Calculated properties

## α′-CoFe
DFT (PBEsol) results
volume: 11.0 Å³/atom
measured: volume 11.66 Å³/atom (diffraction)

## ordered MnSn₀.₅Ge₀.₅ (I4mm)
MACE-MPA-0 (machine-learned potential) results
volume: 16.6 Å³/atom

## AgLaO₂ (P6₃/mmc)
DFT (PBEsol) results
volume: 18.9 Å³/atom

## Li4CuBr5 (R3m), +2% uniaxial strain along [11-20]
DFT (r2SCAN) results
volume: 24.4 Å³/atom

## CdHg₂S₃ (Cc)
PBEsol+D3(BJ) results
volume: 24.6 Å³/atom

## Ag₅Pd₅Sn₂ (Pmm2), Pmm2 order with 17% unlike pairs
MACE-MPA-0 (machine-learned potential) results
volume: 17.5 Å³/atom

## Co₄PdSc₅ (P4/mmm), -2% biaxial strain in the (001) plane
MACE-MPA-0 (machine-learned potential) results
volume: 15.5 Å³/atom

## sodium hexafluorostannate (Na₂SnF₆) (P3̄1m)
DFT (r2SCAN) results
volume: 13.4 Å³/atom

## cinnabar-type mercury selenide (P3₂21)
PET-OMat-S+D3(BJ) (machine-learned potential) results
volume: 25.9 Å³/atom
measured: HgSe (F-43m): volume 27.98 Å³/atom (diffraction)

## C6H4F4Br2N2 (P-1)
rVV10 results
volume: 13.2 Å³/atom

## ordered Sn₀.₅Si₀.₅N (Ima2), at 5 GPa
PET-OMat-S+D3(BJ) (machine-learned potential) results
volume: 12.2 Å³/atom

## MnNi3Co (I4mm)
MACE-MPA-0 (machine-learned potential) results
volume: 11.5 Å³/atom